Simulation summary

| compound | space group | system | theory | remark | result | experiment |
|---|---|---|---|---|---|---|
| RhCuAl | F4̄3m | - | r2SCAN meta-GGA | - | density of states N(E) averaged over approximately EF ± 0.2 eV 0.428 states/eV per atom; Fermi velocity averaged over the Fermi surface 6.078 10⁵ m/s; G_Hill 5.24 GPa; Young's modulus (Voigt–Reuss–Hill average) 15.54 GPa; elastic modulus C11 159.9 GPa; elastic modulus C12 144.6 GPa | - |
| ScPt | R3̄m | - | AM05 | - | V/N 17 Å3/atom | ScPt (Pm-3m): volume 17.48 Å³/atom (diffraction) |
| LiH | Fm-3m | - | DFT-LDA | - | bulk modulus K 41 GPa | bulk modulus 32.35 GPa (single crystal, 298 K, 7Li isotope, adiabatic) |
| AlBNP | P3m1 | +0.5% axial strain in the [112̄0] direction | HSE06@PBE | - | theoretical lowest direct bandgap 2.135 eV | - |
| hcp Mg | P63/mmc | - | r2SCAN meta-GGA | - | elastic modulus C33 76.70 GPa; elastic modulus C44 22.12 GPa; polarization-averaged intraband plasma energy 7.386 eV; ab-plane unscreened plasma frequency 7.212 eV; Drude plasma frequency for light polarized along c 7.723 eV; ρ × λ (directional average) 10.51 10⁻¹⁶ Ω m² | C33 61.7 GPa (hexagonal, single crystal, 293 K, ultrasonic), C44 16.5 GPa (single crystal) |
| Al2BP3 | P3m1 | -2.4% biaxial strain in the (0001) plane, other dimensions held | PET-OMat-S (machine-learned potential) | - | E(ε) − E(0) 14.27 meV/atom; avg. in-plane stress (+ = tension) -5.601 GPa | - |
| InBN₂ | P4̄m2 | - | PET-OMAD-S (machine-learned potential) | - | lowest q = 0 optical phonon frequency ν_opt (minus sign if imaginary) 252.3 cm⁻¹ | - |
| PbSnSeTe | R3m | - | GGA-PBEsol | without LO-TO splitting | ω_max(Γ) 122 cm⁻¹ | - |
| magnesium germanium phosphide (MgGeP₂) | P3m1 | - | GGA-PBEsol | - | V/N 22 Å3/atom | - |
| wurtzite zinc oxide | P6₃mc | at a pressure of 6 GPa | GGA-PBEsol | - | V/N 11 Å3/atom | ZnO (P63mc) at ambient pressure: volume 11.80 Å³/atom (diffraction) |
| Na₄MgZn₃As₄ | I4̄2m | - | GGA-PBEsol | - | isotropic aggregate VP 4.207 km/s; vt (polycrystal) 2.409 km/s; elastic Debye temperature θD 290.8 K | - |
| body-centered cubic niobium | - | at a pressure of 12 GPa | WC | - | density of states N(E) averaged over approximately EF ± 0.2 eV 1.407 states/eV per atom; Fermi velocity averaged over the Fermi surface 5.976 10⁵ m/s; polarization-averaged intraband plasma energy 9.944 eV; ρ × λ (directional average) 3.660 10⁻¹⁶ Ω m² | Nb (Im-3m) at ambient pressure: plasma energy 7.21 eV (from infrared Drude fit, optical), product of resistivity and mean free path 3.7 10⁻¹⁶ Ω m² (the empirical constant of Goodman and Kuhn) |
| zinc-blende aluminum phosphide | - | strained +2.25% in shear between [001] and [110] | HSE06 hybrid DFT | - | theoretical lowest direct bandgap 4.040 eV | unstrained AlP (F-43m): smallest direct gap 3.62 eV (experimental value from Madelung's handbook) |
| TaReMoP3 | P-6 | - | GGA-PBEsol | - | lowest q = 0 optical phonon frequency ν_opt (minus sign if imaginary) 132.8 cm⁻¹; phonon-limited in-plane resistivity ρab at room temperature 57.36 micro-ohm cm; phonon-induced electrical resistivity in the c direction at room temperature 25.82 micro-ohm cm; conduction-electron mean free path at room temperature 7.485 nm | - |
| Sn₇Si | P4̄3m | - | GGA-PBEsol | - | V/N 33 Å3/atom | - |
| Li₅Sn₂ | R3̄m | - | GGA-PBEsol | - | ρ(300 K) 16 micro-ohm cm | - |
| WC-type niobium nitride | - | at a pressure of 4.5 GPa | GGA-PBEsol | - | theoretical band gap Eg 0.0 eV | NbN (Fm-3m) at ambient pressure: band gap 0 eV (a metal, no gap) |
| TaMo₂CN₂ | P3m1 | - | GGA-PBEsol | - | lowest q = 0 optical phonon frequency ν_opt (minus sign if imaginary) 148.3 cm⁻¹; phonon-limited in-plane resistivity ρab at room temperature 27.32 micro-ohm cm; phonon-induced electrical resistivity in the c direction at room temperature 35.80 micro-ohm cm; electron-phonon coupling constant λ 0.579; conduction-electron mean free path at room temperature 5.625 nm | - |
| ZnCdTe₂ | P4̄m2 | - | GGA-PBEsol | - | V/N 31 Å3/atom | - |
| L10 titanium aluminide | - | (1,1) superlattice | GGA-PBEsol | - | ρ(300 K) 20 micro-ohm cm | TiAl (phase not stated): resistivity 48.5 μΩ cm (fused sample) |
| Heusler LiNi₂Sn | - | - | GGA-PBEsol | - | density of states N(E) averaged over approximately EF ± 0.2 eV 0.612 states/eV per atom; Fermi velocity averaged over the Fermi surface 5.311 10⁵ m/s | - |
| CsSnAs | P6₃mc | - | GGA-PBEsol | - | formation energy per atom -0.4 eV atom⁻¹ | - |
| ScAuSn | P6₃/mmc | - | MACE-MPA-0 (machine-learned potential) | - | V/N 21 Å3/atom | ScAuSn (F-43m): volume 22.04 Å³/atom (diffraction) |
| ScPd₂Al | Fm3̄m | in the unit cell of ScPd₂Sn | GGA-PBEsol | without LO-TO splitting | ω_max(Γ) 229 cm⁻¹ | - |